First-principles data

Calculations on Ti3ReS8 in P-6m2 (on the lattice of Mo3ReS8) with WC yield a maximum local spin moment of 0.000 μ_B. Calculations on OsV<sub>2</sub>P<sub>2</sub> in Pnnm with DFT-PBE yield a maximum local spin moment of 0.000 μ_B. With rev-vdW-DF2, we obtain for Mn<sub>2</sub>SeTe in P-6m2 (+1.6% (0001) biaxial strain, out-of-plane dimension fixed) a maximum local spin moment of 3.995 μ_B. With DFT-PBE, we obtain for beta-manganese pyrovanadate (-1.5% uniaxial deformation along [100]) a maximum local spin moment of 4.211 μ_B, an E<sub>strained</sub> − E<sub>unstrained</sub> of 0.843 meV per atom and a uniaxial stress σ (positive in tension) of -1.333 GPa. As measured, unstrained Mn2V2O7 (alpha, triclinic, P-1) has an ordered moment of 5.19 μB (single crystal, for Mn, 4 K, single-crystal neutron diffraction refinement). With PBE+U, we obtain for Cr<sub>6</sub>Cd<sub>4</sub>O<sub>13</sub> in I-43m a maximum local spin moment of 2.930 μ_B. With DFT-PBEsol, we obtain for NbCrSnSrO<sub>6</sub> in F-43m (remark: not the ground state) a maximum local spin moment of 2.534 μ_B. Calculations on LuMn4Al8 in I4/mmm with DFT-PBE yield a maximum local spin moment of 1.720 μ_B. Calculations on Cr<sub>2</sub>Pb<sub>3</sub>O<sub>7</sub> in Cmc2<sub>1</sub> with PBE+U yield a maximum local spin moment of 2.910 μ_B.